Q: What does HSE06@PBE give for tetragonal Cd2SiO4 [I4/mmm] (in the Ca2SiO4 lattice)?
A: The theoretical minimum direct band gap is 3.357 eV.

Q: What does GFN1-xTB (tight binding) give for cubic Si4Ge3C [P-43m] ((001) plane strained biaxially by +1.5%)?
A: The electronic DOS g(EF) is 0.107 states/eV per atom, the energy relative to the unstrained structure is 3.759 meV atom⁻¹ and the average in-plane stress (σxx + σyy)/2 (tensile > 0) is 2.026 GPa.

Q: What does PBEsol give for HfZrNi2Si4 [Pm] (+1.5% biaxial strain in the (001) plane, other dimensions held)?
A: The electronic density of states near the Fermi level (within about 0.2 eV) is 0.301 states/eV per atom, the energy relative to the unstrained structure is 6.931 meV atom⁻¹ and the average in-plane stress (σxx + σyy)/2 (tensile > 0) is 5.413 GPa.

Task: estimate the HSE06@PBE result for cubic AgTaO3.
Answer: theoretical minimum direct band gap 4.153 eV

Task: estimate the SevenNet-0+D3(BJ) (machine-learned potential) result for ferruccite (NaBF4) [Cmcm] (+1% biaxial strain in the (100) plane).
Answer: energy relative to the unstrained structure 0.512 meV atom⁻¹ and average in-plane stress (σxx + σyy)/2 (tensile > 0) 0.668 GPa

Q: What does r²SCAN give for cubic FeMo intermetallic [Pm-3m]?
A: The elastic constant C12 is 169.9 GPa, the elastic constant C44 is 100.8 GPa, the largest on-site spin moment is 2.576 μB, the Poisson's ratio (Voigt–Reuss–Hill average) is 0.337, the polycrystalline P-wave velocity is 5.696 km/s and the transverse elastic wave velocity in the polycrystal is 2.823 km/s.

Q: What does WC give for zinc-blende CdTe [F-43m]?
A: The isotropic shear modulus μ (Hill approximation) is 14.36 GPa, the aggregate Young's modulus Y (VRH) is 38.69 GPa, the elastic constant C11 is 53.65 GPa, the elastic constant C12 is 36.34 GPa and the elastic constant C44 is 20.16 GPa.
As measured, it has a shear modulus of 14.2 GPa, a Young's modulus of 38 GPa (polycrystal, 298 K), a C11 of 53.3 GPa (single crystal, 293 K, ultrasonic), a C12 of 36.8 GPa (cubic, single crystal) and a C44 of 19.9 GPa (cubic, single crystal).

Task: estimate the PBE+D3(BJ) result for RbGeBrI2 [Cm].
Answer: CBM effective mass 0.26 mₑ

Q: What does PBE give for trigonal Ga5AlN6 (gallium aluminum nitride) [P3m1] ((10-10) plane strained biaxially by -2.4%) (remark: without LO-TO splitting)?
A: The highest-frequency Γ mode without LO–TO splitting is 790 cm^-1.

Q: What does PBE give for tetragonal Pr7Fe4InGe12 (praseodymium iron indium germanide) [P4/m]?
A: The formation energy from the elements is -0.58 eV per atom.

Task: estimate the LDA result for AlIn5N6 [Amm2] (at 1 GPa).
Answer: theoretical bandgap 0.00 eV

Task: estimate the MACE-MPA-0+D3(BJ) (machine-learned potential) result for rhombohedral InGaAl2S6 (indium gallium aluminum sulfide) [R3] (remark: without LO-TO splitting).
Answer: highest-frequency Γ mode without LO–TO splitting 366 cm^-1

Q: What does PBE give for orthorhombic Ba2Sn intermetallic [Pnma] (uniaxially strained by +1.5% along [001])?
A: The lattice parameter a is 8.776 Å, the lattice parameter b is 5.666 Å, the lattice parameter c is 10.88 Å, the ρ_calc is 4.831 g/cm3, the avg. NN distance rNN is 3.576 Å and the minimum distance from Ba to its nearest neighbors is 3.537 Å.

Task: estimate the HSE06@PBE result for a 2D form of MoTe2 (molybdenum telluride).
Answer: theoretical minimum direct band gap 1.724 eV

Q: What does PET-OMat-S (machine-learned potential) give for orthorhombic AgCu2Sn intermetallic [Pmm2]?
A: The isotropic shear modulus μ (Hill approximation) is 24.52 GPa and the aggregate Young's modulus Y (VRH) is 67.44 GPa.

Task: estimate the PBE+D3(BJ) result for Cs4MgAs2Cl12 [R-3m] (+0.5% biaxial strain in the (10-10) plane).
Answer: harmonic average of the effective mass of holes over crystal directions 1.900 mₑ

Q: What does PET-OMat-S (machine-learned potential) give for rhombohedral Ga2Al3PSb4 [R3m] ((0001) plane strained biaxially by +1%)?
A: The V/N is 28.5 A^3/atom.

Task: estimate the HSEsol result for monoclinic WMoS4 (tungsten molybdenum sulfide) [C2/m] (P = 3 GPa).
Answer: theoretical bandgap 1.08 eV
Experimentally, WMoS4 (alloy, P63/mmc) at ambient pressure has a band gap of 1.4 eV (photoluminescence at ambient conditions).

Task: estimate the MACE-MPA-0 (machine-learned potential) result for NiCu7 [Cmmm].
Answer: K0 136 GPa

Q: What does LAK give for cubic Fe7Co intermetallic [Im-3m]?
A: The V/N is 12.4 A^3/atom.

Task: estimate the PBE result for tetragonal InYAl2N4 (indium yttrium aluminum nitride) [P-42m].
Answer: harmonic average of the effective mass of holes over crystal directions 1.384 mₑ, isotropic shear modulus μ (Hill approximation) 56.99 GPa, aggregate Young's modulus Y (VRH) 151.1 GPa, elastic constant C11 188.8 GPa and elastic constant C12 118.0 GPa

Task: estimate the r²SCAN result for tetragonal ZrMoC2 (zirconium molybdenum carbide) [P4/mmm] ((001) plane strained biaxially by -0.75%).
Answer: out-of-plane strain ε⊥ for the (001) orientation 0.312 %

Task: estimate the SevenNet-0 (machine-learned potential) result for trigonal Zr3Mo2CrN6 (zirconium molybdenum chromium nitride) [P3m1] (remark: not the ground state).
Answer: V/N 10.9 A^3/atom

Q: What does PBEsol give for monoclinic InCuO (indium copper oxide) [C2/c]?
A: The V/N is 17.8 A^3/atom.